Computed values

A two-dimensional crystal of titanium(III) oxychloride (TiOCl) was studied in HSEsol (remark: doubtful: this k-mesh is coarse for a metal), where its work function equals 5.10 eV. In the lab, unstrained Nd2CuO4 (I4/mmm) shows an ordered moment of 1.3 μB (for Nd, 0.4 K, neutron diffraction). Within r2SCAN meta-GGA, Nd2CuO4 in I4/mmm (-1.5% biaxial strain in the (001) plane) is found to have a density of states within about 0.2 eV of the Fermi level of 1.256 states/eV per atom, a spin polarisation near the Fermi level of 93.82 %, a largest spin moment on one atom of 2.819 μB, an energy relative to the unstrained cell of 7.634 meV/atom and a mean in-plane stress, positive in tension of -6.311 GPa. Within DFT-LDA, Sr2H3I in P-3m1 (+2% uniaxial strain along [1-100]) is found to have a volume of 18.4 Å³/atom. ZrSi7C8 in P3m1, no. 156 was studied in WC, where its calculated band gap equals 0.80 eV. Sn2Hg3Zn3S8 in P3m1 was studied in PET-OMAD-S (machine-learned potential), where its lowest optical phonon at the zone centre (negative if imaginary) equals -28.82 cm⁻¹. In experiments on ZnS (F-43m), the highest zone-centre phonon is 277 cm⁻¹ (Raman scattering at room temperature). Within DFT (PBEsol), sphalerite (zinc sulfide) (remark: without LO-TO splitting) is found to have a highest zone-center phonon frequency of 282 cm-1. Ta3VO10 in Amm2, no. 38 was studied in DFT (PBE), where its volume equals 16.4 Å³/atom. PZT 60/40 (Pb5Zr3Ti2O15) in R3m, no. 160 was studied in DFT (PBE), where its lattice constant a equals 5.812 Å, its lattice constant c equals 36.32 Å, its density equals 7.715 g/cm³ and its mean distance to the nearest neighbour equals 2.076 Å.